Computed values

Formula & Space group & System & Functional & Volume [Å³ per atom] & measured \\
\hline
TaZn$_{2}$ & Fd-3m & -0.5% uniaxial strain along [111] & PBEsol & 14 & - \\
TiS2 & P-3m1 & +2.4% uniaxial strain along [1-100] & PBE+D3(BJ) & 18 & unstrained TiS2 (P-3m1): volume = 18.96 Å³/atom (diffraction) \\
S$_{3}$SeSn$_{2}$ & Cm & - & r2SCAN+rVV10 & 24 & - \\
GePbSn$_{4}$Te$_{6}$ & C2/m & - & LDA & 30 & - \\
BiLuO$_{6}$Sc$_{2}$ & R32 & - & PBE & 13 & - \\
wurtzite magnesia & P6$_{3}$mc & - & SevenNet-0 (machine-learned potential) & 12 & MgO (Fm-3m): volume = 9.44 Å³/atom (diffraction) \\
L12 NiAu3 & Pm-3m & +3% uniaxial strain along [110] & PBEsol & 16 & - \\
GeRb$_{8}$S$_{8}$Sn & F-43m & - & MACE-MPA-0 (machine-learned potential) & 34 & - \\
Os & P63/mmc & +0.75% biaxial strain in the (0001) plane & r²SCAN & 14 & unstrained Os (P63/mmc): volume = 13.98 Å³/atom (diffraction) \\
hexagonal nickel monotelluride & - & - & SevenNet-0 (machine-learned potential) & 18 & volume = 18.45 Å³/atom (diffraction) \\
Cd5Hg3Te8 & Cm & - & PET-OMAD-S (machine-learned potential) & 34 & - \\
NiPS$_{3}$ (nickel thiophosphate) & C2/m & - & rev-vdW-DF2 & 18 & - \\
As$_{2}$In$_{3}$Sb & I-4m2 & - & LDA & 30 & - \\
Ni$_{2}$OS & P3m1 & - & PBEsol & 12 & - \\
Sr2HfSnO6 & Fm-3m & - & MACE-MPA-0 (machine-learned potential) & 14 & - \\
MnS (manganese monosulfide) & Cmc2$_{1}$ & - & PBE & 21 & MnS (F-43m): volume = 21.95 Å³/atom (diffraction) \\
GeO$_{4}$W & P2$_{1}$3 & - & PET-OMat-S (machine-learned potential) & 19 & - \\
H$_{8}$Li$_{3}$N$_{4}$Na & I-4 & - & PET-OMAD-S (machine-learned potential) & 9 & - \\
Ag$_{2}$AuSn & Ama2 & - & PBE & 20 & - \\
O3-NaO$_{2}$Sc & - & -1.2% uniaxial strain along [0001] & PET-MAD-S 1.6+D3(BJ) (machine-learned potential) & 11 & unstrained NaO2Sc (R-3m): volume = 11.77 Å³/atom (diffraction) \\
Hf$_{3}$N$_{6}$Ti$_{2}$Zr & P-1 & +1.6% biaxial strain in the (001) plane & r²SCAN & 11 & - \\
BiSbSe$_{3}$ & R3m & at 8 GPa & MACE-MPA-0 (machine-learned potential) & 24 & - \\
CdIn$_{2}$O$_{6}$Zn$_{2}$ & R3m & -0.8% biaxial strain in the (11-20) plane & PBEsol & 13 & - \\
MoO$_{6}$W & P4/mmm & - & optB88-vdW & 14 & - \\